When a sheet of 2H-VS2 in P63/mmc (4 layers) is calculated with DFT (r2SCAN), the calculated band gap is 0.00 eV. When In4GaPAs4 in Cm is calculated with vdW-DF-cx, the calculated band gap is 0.00 eV. When the (101) surface plane of BaCr2As2 in I4/mmm (7.6 Å film) is calculated with DFT (PBEsol) (remark: not the ground state; doubtful), the calculated band gap is 0.00 eV. Experimentally, bulk BaCr2As2 (I4/mmm) has a band gap of 0 eV (a metal, no gap). We ran HSE06@PBE on the (010) surface of Ag2GeS3 in Cmc21 (7.0 Å film) and found that its calculated band gap is 2.37 eV. In experiments on bulk Ag2GeS3 (Cmc21), the band gap is 2.04 eV (powder, UV-vis diffuse reflectance). We ran PBE+D3(BJ) on a freestanding sheet of SnBeS2 in Cm (3 layers) and found that its calculated band gap is 1.44 eV. When a (110)-cut slab of ScAu2In (about 7 Å thick, with Ag for the outermost Au) is calculated with DFT (PBEsol), the calculated band gap is 0.00 eV. When the (010) surface plane of Cu2Al5 in P-1 (5.7 Å film) is calculated with PBE+D3(BJ), the calculated band gap is 0.00 eV. We ran DFT (PBEsol) on the (100) surface plane of CrFe4 in C2/m (17.2 Å film) and found that its calculated band gap is 0.00 eV. We ran HSE06@PBE on SnWO5 in Pm and found that its calculated band gap is 2.36 eV. When the (10-10) surface of wurtzite GaN in P63mc (5.5 Å film) is calculated with DFT (PBE), the calculated band gap is 1.99 eV. In experiments on bulk GaN (wurtzite, P63mc), the band gap is 3.4 eV (optical). When HfZrTi4V2Si8 in Cmmm is calculated with DFT (PBEsol), the calculated band gap is 0.00 eV. We ran MS2 on Ti5NiBPb2 in Amm2 and found that its calculated band gap is 0.00 eV. When a (110)-cut slab of HfNiSi (about 10 Å thick (on the ordered crystal's own axes), with Sc for the outermost Hf) is calculated with DFT (PBEsol), the calculated band gap is 0.00 eV. When the (10-10) surface of Cr2C in P-3m1 (12.1 Å film) is calculated with DFT (PBEsol) (remark: doubtful), the calculated band gap is 0.00 eV. We ran hybrid DFT (HSE06) on a sheet of BaSnPCl and found that its calculated band gap is 1.75 eV. When a freestanding sheet of SnGeSe2 in Pmc21 (3 layers) is calculated with MS2, the calculated band gap is 0.55 eV.